Sr3Pt4Ge2 (C2/m, No. 12), Ba atom occupying a Sr lattice site (12-fold site), 1 of 9 replaced by DFT-r2SCAN → lattice constant a 11.55 Å, lattice constant b 4.330 Å, lattice constant c 9.131 Å, mean distance from the doped site to its 12 nearest neighbours 3.451 Å, change in volume per atom 1.199 %
In2Al3P4Sb(010) surface (Cm, No. 8), t_film = 4.1 Å by DFT-HSE06 → surface energy 0.57 J/m²
Cs2Li4AsSb (Pmm2), Zn substituting for Li (next to 1 As, 3 Li and 2 Sb), 1 in 16 by DFT-HSE06 → substitution energy 1.32 eV
Zr5Ru4Ni(110) surface (P4/mmm, No. 123), t_film = 9.1 Å by DFT-PBEsol → density of states within about 0.2 eV of the Fermi level 0.789 states/eV per atom
TiFe2Al5(100) surface (I4/mmm, No. 139), t_film = 3.9 Å by DFT-PBEsol → net moment 0.48 μB per atom
ordered Zr0.2Ti0.8Se2 (P-3m1, No. 164) by DFT (LDA) → density of states within about 0.4 eV of the Fermi level 0.400 states/eV per atom
In7As3Sb4 (C2/m), Si substituting for In (next to 1 As and 5 Sb), 1 in 21 by DFT-PBEsol → substitution energy 0.47 eV
Mg3Au2In (P4/mmm), (101) surface, 12.5 Å film by HSE03+SOC → calculated band gap 0.00 eV
Ba2SrSn2Sb4(010) surface (C2/m, No. 12), t_film = 8.0 Å by r²SCAN+rVV10 → density of states within about 0.2 eV of the Fermi level 0.235 states/eV per atom
AuHgS (C2/m), (001) surface, 6.5 Å film by DFT-PBEsol → surface energy 0.62 J/m²
Sc6Se2S3(010) surface (C2/m, No. 12), t_film = 16.4 Å by DFT-HSE06 → work function 3.22 eV
Ba2ScP2 (C2/c, No. 15), C atom occupying a P lattice site, 1 of 12 replaced by DFT-HSE06 → substitution energy 3.30 eV
Rb2PtH6(110) surface (Fm-3m, No. 225), t_film = 6.0 Å by DFT-HSE06 → surface energy 0.18 J/m²
La5Ag4Sn(101) surface (P4/mmm, No. 123), t_film = 14.6 Å by DFT-r2SCAN → calculated band gap 0.00 eV
Ti3Sn (Pm-3m, No. 221), Mn atom occupying a Ti lattice site, 1 of 24 replaced by DFT-HSE06 → largest spin moment on one atom 4.396 μB
Fe4CoPdNi2(100) surface (I4mm, No. 107), t_film = 5.4 Å by DFT-PBEsol → mean distance to the nearest neighbour 2.438 Å, distance between the film's outermost nuclei 3.752 Å, shortest distance between two atoms 2.356 Å
Sc5CoGa4(110) surface (P4/mmm, No. 123), t_film = 9.1 Å by SevenNet-l3i5 (machine-learned potential) → surface energy 0.93 J/m²
FeCoNi(110) surface (P4/mmm, No. 123), t_film = 3.5 Å by DFT-PBEsol → calculated band gap 0.00 eV
Zr2TiNi4Si4 (Imm2, No. 44) by DFT-PBEsol → volume 13.5 Å³ per atom
Fe4CoGe2 (R-3m, No. 166) by HSEsol → density of states within about 0.4 eV of the Fermi level 0.302 states/eV per atom, spin polarisation near the Fermi level -35.69 %, largest spin moment on one atom 2.986 μB
BaPtGaPbGe (Aem2) by DFT-PBEsol → transverse speed of sound in a polycrystal 1.868 km/s, elastic Debye temperature 215.9 K
Mg5HfAg4 (P4/mmm, No. 123) by PET-OMAD-S (machine-learned potential) → bulk modulus 69 GPa
Cu3Nb2O8 (P-1, No. 2), Ta atom occupying a Cu lattice site (site 1 of 2), 1 of 6 replaced by HISS (remark: not the ground state; doubtful) → calculated widest gap near the Fermi level 1.503 eV [experiment: Cu3Nb2O8 (P-1): band gap = 2.5 eV (film, 145 nm, 295 K, UV-vis absorption edge)]
Cu10Sn3 (P63/m, No. 176), Au atom occupying a Cu lattice site (site 2 of 4), 1 of 20 replaced by DFT-r2SCAN → lattice constant a 7.324 Å, lattice constant c 7.916 Å, mean distance from the doped site to its 11 nearest neighbours 2.717 Å, change in volume per atom 2.064 %